Computed values

At the GGA-PBE level, lanthanum gallium oxide (LaGaO3) (space group Imma, no. 74) (-0.75% uniaxial strain along [001]) shows a theoretical Eg^dir of 3.387 eV. Experiment gives unstrained LaGaO3 (orthorhombic perovskite, Pnma) a band gap of 4.4 eV.
At the mBJ level, magnesium cadmium zinc selenide (Mg2CdZn3Se6) (space group P3m1, no. 156) shows a theoretical Eg^dir of 2.508 eV.
According to HSE06@PBE, Si2GeN4 (space group P21/m, no. 11) (+2% uniaxial strain along [100], other dimensions held) has a theoretical Eg^dir of 5.336 eV.
At the GGA-PBEsol level, BPO4 (space group P3221, no. 154) (at 15 GPa) shows a theoretical Eg^dir of 7.932 eV.
At the GGA-PBEsol level, CsNbO3 (space group P4mm) shows a theoretical Eg^dir of 2.517 eV.
According to GGA-PBE, copper indium gallium oxide (Cu2InGaO4) (space group P-3m1, no. 164) (-2% uniaxial strain along [0001]) has a theoretical Eg^dir of 1.218 eV.
At the HSE06@PBE level, SiC (space group P63mc, no. 186) (started as P63mc (form 1)) shows a theoretical Eg^dir of 4.136 eV. When SiC (3C, F-43m) is measured, the smallest direct gap is 6.0 eV (298 K).
According to GGA-PBEsol, rutile SnO2 (+3% biaxial strain in the (001) plane) has a theoretical Eg^dir of 0.874 eV. In the lab, unstrained SnO2 (rutile, P42/mnm) shows a band gap of 3.8 eV (powder, UV-vis-NIR diffuse reflectance).
At the PBE+D3(BJ) level, LiGeH3O3 (space group Pna21, no. 33) shows a theoretical Eg^dir of 3.969 eV.
According to r2SCANh, TiSiC2 (space group P3m1, no. 156) (at 6 GPa) has a theoretical Eg^dir of 2.240 eV.
At the PBE+D3 level, Te3O4 (space group Pmmm, no. 47) (at 4 GPa) shows a theoretical Eg^dir of 0.658 eV.
At the HSE06@PBE level, β-PbF2 (+4.5% shear strain between [110] and [001]) shows a theoretical Eg^dir of 5.883 eV. When unstrained PbF2 (Fm-3m) is measured, the band gap is 5.84 eV (298 K, reflectance).
According to GW (G0W0 from PBE), strontium barium fluoride (SrBaF4) (space group P4/mmm, no. 123) has a theoretical Eg^dir of 9.479 eV.
At the PBE0@PBE level, magnesium tin oxide (MgSn3O4) (space group Cm, no. 8) (+1.2% uniaxial strain along [001]) shows a theoretical Eg^dir of 2.720 eV.
At the GGA-PBE level, Cd4S3Se (space group R3m) shows a theoretical Eg^dir of 0.639 eV.
According to GGA-PBE, CSi2O6 (space group C222, no. 21) has a theoretical Eg^dir of 6.038 eV.
At the GGA-PBEsol level, gallium aluminum nitride (Ga3AlN4) (space group P3m1, no. 156) (+3% biaxial strain in the (0001) plane) shows a theoretical Eg^dir of 1.938 eV. When Ga3AlN4 (alloy, P63mc) is measured, the band gap is 3.95 eV (film, 106 nm, 300 K, spectroscopic ellipsometry).
At the SCAN level, Ga2Al2P3As (space group R3m, no. 160) shows a theoretical Eg^dir of 1.649 eV.
At the GGA-PBE level, Ga7P6As (space group Cm, no. 8) shows a theoretical Eg^dir of 1.696 eV.
At the r²SCAN level, InAlAsSb (space group P3m1) shows a theoretical Eg^dir of 0.370 eV.
According to PBE0, gallium aluminum oxide (GaAl3O6) (space group R3, no. 146) has a theoretical Eg^dir of 7.211 eV. In experiments on GaAl3O6 (alloy, R-3c), the band gap is 7.88 eV (film, XPS energy-loss onset).
According to GW (G0W0 from PBE), cinnabar (HgS) (space group P3221) (-1% biaxial strain in the (0001) plane) has a theoretical Eg^dir of 1.871 eV. When unstrained HgS (α (cinnabar, hexagonal), P3121) is measured, the band gap is 2.0 eV.
According to LAK, Cs2TeBr3I3 (space group R3m) has a theoretical Eg^dir of 2.083 eV.
At the GW (G0W0 from PBE) level, gallium selenide (GaSe) (space group P-6m2, no. 187) shows a theoretical Eg^dir of 1.649 eV. As measured, it has a smallest direct gap of 2.13 eV (10 K, quoted from Cingolani 1988).